First-principles data

## BaTaO3 (Pm-3m)
r2SCAN meta-GGA results
formation energy per atom: -3.2 eV atom⁻¹

## TaPt2Pd (Pmmn)
PET-OMat-S (machine-learned potential) results
average volume per atom: 16 Å3/atom

## γ-N3Nb4 (I4/mmm, no. 139), [110] axis strained uniaxially by -0.75%
GGA-PBEsol results
DOS near E_F (about ±0.2 eV): 0.406 states/eV per atom
strain energy: 0.750 meV/atom
uniaxial stress (tension positive): -2.771 GPa

## rhombohedral O8Pd3 (R-3, no. 148), at the lattice parameters of Ni3O8
HSE06 hybrid DFT results
theoretical VBM–CBM gap: 0.0 eV

## rhombohedral Cr2KO8RbSr (R3m, no. 160)
HLE16 results
remark: doubtful
orientationally averaged effective hole mass (harmonic average): 4.157 m₀

## rhombohedral AsAu3H3La3P2 (R3, no. 146)
PET-MAD-S 1.6 (machine-learned potential) results
polycrystalline shear modulus in the Voigt-Reuss-Hill approximation: 34.70 GPa
VRH Young's modulus: 91.21 GPa
C11: 152.2 GPa
C12: 70.22 GPa
C13: 52.95 GPa
C33: 101.4 GPa

## CdP2Sn chalcopyrite, +3% (001) biaxial strain
SevenNet-l3i5 (machine-learned potential) results
average volume per atom: 27 Å3/atom

## CoPtIr2Si5 (P3m1)
PET-OMat-S (machine-learned potential) results
polycrystalline shear modulus in the Voigt-Reuss-Hill approximation: 24.15 GPa
VRH Young's modulus: 69.05 GPa
C11: 199.6 GPa
C12: 157.3 GPa
C13: 137.8 GPa
C33: 206.8 GPa

## TaRh3 (P63/mmc)
r2SCAN meta-GGA results
DOS near E_F (about ±0.2 eV): 0.644 states/eV per atom
polycrystalline shear modulus in the Voigt-Reuss-Hill approximation: 142.7 GPa
VRH Young's modulus: 366.9 GPa
C11: 486.3 GPa
C12: 181.3 GPa
C13: 174.8 GPa

## rhombohedral AlO6ScZn3 (R3m, no. 160)
rigid-ion Morse (force field) results
C44: 53.92 GPa
Voigt-Reuss-Hill Poisson ratio ν_VRH: 0.355
polycrystalline longitudinal elastic wave velocity v_l: 7.203 km s⁻¹
v_t (polycrystal): 3.417 km s⁻¹
Debye temperature derived from elastic moduli: 514.5 K

## tetragonal Ge2NSc4 (I4/mmm, no. 139)
GGA-PBEsol results
DOS near E_F (about ±0.2 eV): 0.833 states/eV per atom

## monoclinic Sc6SeSn3Te11 (Cm, no. 8)
rev-vdW-DF2 results
formation energy per atom: -1.0 eV atom⁻¹

## tetragonal In2Se4Zn (P-42m, no. 111)
B3LYP results
theoretical direct gap E_g,dir: 1.922 eV
expt.: In2Se4Zn (alloy, I-42m): smallest direct gap = 1.82 eV

## tetragonal Au5Ti3 (P4/mmm, no. 123), [001]–[100] shear strain: +0.75%
GGA-PBEsol results
remark: doubtful: the run may have ended in a false, metastable or unconverged electronic or spin state
DOS near E_F (about ±0.2 eV): 0.926 states/eV per atom
largest single-site spin moment (m_max): 0.000 μ_B

## tetragonal AuGaSe4Sn (I-4, no. 82)
MACE-MPA-0 (machine-learned potential) results
average volume per atom: 28 Å3/atom

## hexagonal Br3CoH4N (P63, no. 173)
GGA-PBEsol results
DOS near E_F (about ±0.4 eV): 0.423 states/eV per atom
spin polarization P close to the Fermi level: -63.65 %
largest single-site spin moment (m_max): 2.376 μ_B

## Sc4CoCu3 (Pmm2)
r2SCAN meta-GGA results
DOS near E_F (about ±0.2 eV): 0.717 states/eV per atom

## Mn6Ge2P (P-62m), spins ferromagnetic
SCAN+rVV10 results
remark: doubtful: it relaxed to a cell whose proportions differ from the given one's by over 8%
formation energy per atom: -0.3 eV atom⁻¹

## tetragonal PtRh2Sc3 (P4/mmm, no. 123)
GGA-PBEsol results
formation energy per atom: -1.1 eV atom⁻¹

## tetragonal FeGaHfPd (I-4m2, no. 119)
GGA-PBEsol results
theoretical VBM–CBM gap: 0.0 eV

## Sn5HgSe6 (C2/m)
MACE-MPA-0 (machine-learned potential) results
formation energy per atom: -0.4 eV atom⁻¹

## tetragonal Rh2Sn2U (I4/mmm, no. 139)
HSE06 hybrid DFT results
remark: not the ground state
DOS near E_F (about ±0.4 eV): 0.381 states/eV per atom
largest single-site spin moment (m_max): 2.906 μ_B

## trigonal AlIn5P4Sb2 (P3m1, no. 156)
HSE06 hybrid DFT results
average volume per atom: 28 Å3/atom

## orthorhombic Co2Sc2Zn (Immm, no. 71)
AM05 results
remark: doubtful: it includes the strain energy of another functional's geometry
formation energy per atom: -0.3 eV atom⁻¹